First-principles data

With PBE+D3(BJ), we obtain for HfSeTe (No. 156) (+1.5% [1-100] uniaxial strain) a mean density of states in a window of roughly ±0.2 eV centred on EF of 0.200 states/eV per atom, a mean carrier speed at the Fermi energy of 3.949 10⁵ m/s, an E(ε) − E(0) of 1.364 meV/atom and a uniaxial stress (+ tensile, − compressive) of 1.200 GPa.
Calculations on La2AuZn (No. 123) (ε_biax = +0.8% in the (001) plane) with PBEsol yield a mean density of states in a window of roughly ±0.2 eV centred on EF of 0.952 states/eV per atom.
With WC, we obtain for normal spinel Fe2TiO4 a magnetic moment of 1.1 Bohr magnetons per atom. When it is measured, the saturation moment per atom is 0.029 μB (ulvöspinel, in a saturating field, approximate; weak net moment of a nominal antiferromagnet).
With HSE06@PBE, we obtain for a 2D sheet of InS (ε = +4.5% along the shortest lattice translation, zero transverse strain) a conduction band minimum below the vacuum level of 4.4 eV.
Calculations on HgZn3S4 (P3m1) with r2SCAN yield a hole effective mass (harmonic mean over directions) of 0.472 m0.
With PBE, we obtain for ordered Hf0.5Zr0.5N (No. 187) (ε_biax = -3% in the (11-20) plane) an εzz (z normal to the (11-20) plane) of 1.787 %.
Calculations on chalcopyrite BeSiN2 with LDA yield a calculated energy gap of 3.5 eV.
Calculations on a 2D sheet of Ga2SbPSe6 with PBE (remark: doubtful) yield a conduction band minimum below the vacuum level of 4.4 eV.
With MACE-MPA-0+D3(BJ) (machine-learned potential), we obtain for cubic pyrochlore Ca2Nb2O7 (ε_biax = +1% in the (110) plane) a mean atomic volume of 13 Å³ per atom. As measured, unstrained Ca2Nb2O7 (Fd-3m) has a volume of 12.56 Å³/atom (diffraction).
Calculations on BaPbSn2O6 (No. 123) with PBEsol yield an effective mass of electrons of 0.17 m0.
With SevenNet-0 (machine-learned potential), we obtain for TiSiN2O (No. 9) (remark: without LO-TO splitting) an ω_max(Γ) of 900 cm-1.
Calculations on La2TiBiO6 (R3) (at 4 GPa) with r2SCAN yield a magnetic moment of 0.1 Bohr magnetons per atom.
With PET-MAD-S 1.6 (machine-learned potential), we obtain for ordered Ta0.75Nb0.25C (No. 166) (ε_biax = +3% in the (0001) plane) an E(ε) − E(0) of 23.05 meV/atom and an avg. in-plane stress (+ = tension) of 11.56 GPa.
Calculations on cubic PbZrO3 (Pm-3m) (started as Pmmm) with PBEsol yield a calculated energy gap of 2.2 eV.
With MACE-MPA-0 (machine-learned potential), we obtain for a 2D sheet of AgBP2S6 (under an in-plane biaxial strain of +1.5%) a minimum optical phonon frequency ω_min at the Γ point (imaginary modes negative) of 20.61 cm-1.
With HSE06@PBE, we obtain for wurtzite MgO (P63mc) (at 1.5 GPa) a calculated lowest direct band-gap energy E_dir of 5.068 eV. As measured, MgO (Fm-3m) at ambient pressure has a band gap of 7.8 eV.
With PBE, we obtain for CoAl (No. 25) (starting from the Pm structure) a magnetic moment of 0.4 Bohr magnetons per atom.
Calculations on SrPbZr2O6 (No. 25) with PBEsol yield a mean atomic volume of 14 Å³ per atom.
Calculations on ordered HgS0.2Se0.8 (No. 160) (+1% [0001] uniaxial strain) with Stillinger-Weber (force field) yield an E(ε) − E(0) of 0.536 meV/atom and a uniaxial stress (+ tensile, − compressive) of 0.628 GPa.
Calculations on ordered Hf0.6Zr0.4N (No. 166) with MACE-MPA-0 (machine-learned potential) yield a mean atomic volume of 12 Å³ per atom.
Calculations on zinc-blende TaN with SevenNet-0 (machine-learned potential) yield a mean atomic volume of 14 Å³ per atom. When TaN (P6/mmm) is measured, the volume is 11.31 Å³/atom (diffraction).
Calculations on W2Mo2Se7Te (No. 6) with GFN1-xTB (tight binding) (remark: doubtful: it relaxed to a cell whose proportions differ from the given one's by over 8%) yield a minimum optical phonon frequency ω_min at the Γ point (imaginary modes negative) of 30.41 cm-1.
With PBE+D3(BJ), we obtain for alpha-SnO (P4/nmm) (remark: without LO-TO splitting) an ω_max(Γ) of 450 cm-1.
Calculations on CoWP (No. 62) (uniaxial ε_[010] = +1%, ε⊥ = 0) with r2SCAN yield a calculated energy gap of 0.0 eV.